{"formula": "hexagonal WMoS₄", "sg": "P6̄m2, hexagonal", "case": "(0001) biaxial strain, ε_∥ = +1.5%, ε_⊥ = 0", "xc": "DFT (LDA)", "average electron effective mass [mₑ]": 0.63}
{"formula": "BAl7N8", "sg": "P3m1", "xc": "DFT-PBE", "m_h* (harmonic average over directions) [mₑ]": 0.906}
{"formula": "anti-CdCl2-type Cs₂O", "case": "under 1.5 GPa pressure", "xc": "DFT-PBE", "calculated min. direct gap [eV]": 2.026, "experiment": "Cs2O (R-3m) at ambient pressure: smallest direct gap 2.2 eV (powder, 4.2 K, optical absorption)"}
{"formula": "hexagonal MnSe", "sg": "P6₃/mmc, hexagonal", "xc": "HSEsol", "calculated band gap E_g [eV]": 1.51, "experiment": "MnSe (NaCl type, Fm-3m): band gap 2.5 eV"}
{"formula": "ReMoTe₄", "case": "2D slab", "xc": "SevenNet-0 (machine-learned potential)", "remark": "doubtful: it relaxed to a cell whose proportions differ from the given one's by over 8%", "lowest optical phonon frequency at Γ (imaginary shown as negative) [cm-1]": 55.60}
{"formula": "monoclinic Pb₄SSe₂Te", "sg": "C2/m, monoclinic", "case": "+2% uniaxial deformation along [010], cell otherwise fixed", "xc": "DFT-HSE06", "calculated band gap E_g [eV]": 0.78}
{"formula": "LiH", "sg": "Fm-3m", "case": "-2% biaxial strain in the (001) plane", "xc": "DFT-PBEsol", "calculated density [g/cc]": 0.873, "average nearest-neighbor distance ⟨d_NN⟩ [Å]": 1.947, "smallest first-neighbour distance of lithium [Å]": 1.947, "maximum first-shell bond length around lithium [Å]": 1.995, "strain perpendicular to the (001) plane [%]": 0.439, "experiment": "unstrained LiH (rock-salt, Fm-3m): density 0.8 g/cm³"}
{"formula": "PbSrTi2O6", "sg": "Fm-3m", "xc": "MACE-MPA-0 (machine-learned potential)", "polycrystalline P-wave velocity [km/s]": 6.829, "polycrystalline transverse sound velocity [km/s]": 3.858, "Debye temperature derived from elastic moduli [K]": 551.6}
{"formula": "monoclinic GeSi₇", "sg": "Pm, monoclinic", "case": "under +4.5% shear between [010] and [100]", "xc": "PBE0@PBE", "calculated band gap E_g [eV]": 1.39}
{"formula": "1T-TiTe2", "sg": "P-3m1", "case": "on the lattice of ZrTe2", "xc": "PBE+D3(BJ)", "ρ_0λ within the basal plane [10⁻¹⁶ Ω m²]": 24.78, "bulk resistivity × MFP, c direction [10⁻¹⁶ Ω m²]": 49.20}
{"formula": "trigonal InGa₃S₄", "sg": "P3m1, trigonal", "case": "under uniaxial strain of -1.5% in the [11̄00] direction", "xc": "PBE+D3(BJ)", "avg. transverse strain ε_T [%]": 0.377}
{"formula": "orthorhombic TiSnO₄", "sg": "Cmmm, orthorhombic", "xc": "DFT-PBE", "remark": "without LO-TO splitting", "maximum zone-center phonon frequency (no LO-TO splitting) [cm-1]": 735}
{"formula": "2H-CuScO2", "sg": "P63/mmc", "xc": "DFT-PBEsol", "calculated min. direct gap [eV]": 2.300, "experiment": "CuScO2 (3-layer polytype, R-3m): optical gap 3.88 eV (powder, UV-vis absorption spectra)"}
{"formula": "Mo₂Se₃Te", "case": "2D slab", "xc": "DFT-HSE06", "calculated min. direct gap [eV]": 1.829}
{"formula": "monoclinic YLaAl₂O₆", "sg": "P2₁/c, monoclinic", "case": "cell parameters taken from YLuAl₂O₆", "xc": "DFT-PBEsol", "m_h* (harmonic average over directions) [mₑ]": 1.475}
{"formula": "Fe2Co3Ni3", "sg": "P-4m2", "case": "+1.5% biaxial strain in the (001) plane", "xc": "DFT-PBEsol", "lattice parameter along the a axis [Å]": 3.556, "unit-cell edge length c [Å]": 6.761, "calculated density [g/cc]": 9.023, "average nearest-neighbor distance ⟨d_NN⟩ [Å]": 2.446, "smallest first-neighbour distance of nickel [Å]": 2.447, "maximum first-shell bond length around nickel [Å]": 2.515}
{"formula": "orthorhombic HfMoP₂", "sg": "Imm2, orthorhombic", "case": "under uniaxial strain of -1.2% in the [100] direction", "xc": "DFT-PBE", "maximum first-shell bond length around hafnium [Å]": 2.620, "avg. transverse strain ε_T [%]": 0.388}
{"formula": "tetragonal Cd₅Se₄Te", "sg": "I4̄m2, tetragonal", "xc": "DFT-r2SCAN", "m_h* (harmonic average over directions) [mₑ]": 0.230}
{"formula": "trigonal Cd₄S₂SeTe", "sg": "P3m1, trigonal", "case": "ordered P3m1 structure with 30% unlike-atom pairs", "xc": "DFT-PBEsol", "calculated density [g/cc]": 5.415, "average nearest-neighbor distance ⟨d_NN⟩ [Å]": 2.574, "lattice parameter along the a axis [Å]": 4.268, "unit-cell edge length c [Å]": 28.00}
{"formula": "cubic Mo₂CoAl", "sg": "F4̄3m, cubic", "xc": "DFT-PBE", "calculated density [g/cc]": 8.181, "average nearest-neighbor distance ⟨d_NN⟩ [Å]": 2.636, "lattice parameter along the a axis [Å]": 6.087, "mean distance d_avg of the 8 nearest atoms from the Mo site [Å]": 2.636}
{"formula": "tetragonal Au₂CdSnTe₄", "sg": "I4̄2m, tetragonal", "case": "under 1 GPa pressure", "xc": "DFT-PBEsol", "lattice parameter along the a axis [Å]": 6.358, "unit-cell edge length c [Å]": 12.56, "calculated density [g/cc]": 7.423, "average nearest-neighbor distance ⟨d_NN⟩ [Å]": 2.714}
{"formula": "trigonal Cu₂GaAlO₄", "sg": "P3̄m1, trigonal", "xc": "DFT-PBE", "ΔH_f [eV/atom]": -1.69}
{"formula": "2H-SnS2", "sg": "P-3m1", "case": "+0.5% uniaxial strain along [1-100]", "xc": "PBE+D3(BJ)", "lattice parameter along the a axis [Å]": 3.680, "unit-cell edge length c [Å]": 5.789, "calculated density [g/cc]": 4.485, "average nearest-neighbor distance ⟨d_NN⟩ [Å]": 2.582, "smallest first-neighbour distance of tin [Å]": 2.582, "maximum first-shell bond length around tin [Å]": 2.589, "experiment": "unstrained SnS2 (2H, P-3m1): a = 3.647, c = 5.899 Å; unstrained SnS2 (berndtite, P-3m1): density 4.5 g/cm³ (synthetic)"}
{"formula": "TaTe2", "case": "sheet", "xc": "DFT (LDA)", "density of electronic states g(E) within roughly 0.2 eV on either side of the Fermi level [states/eV per atom]": 0.687}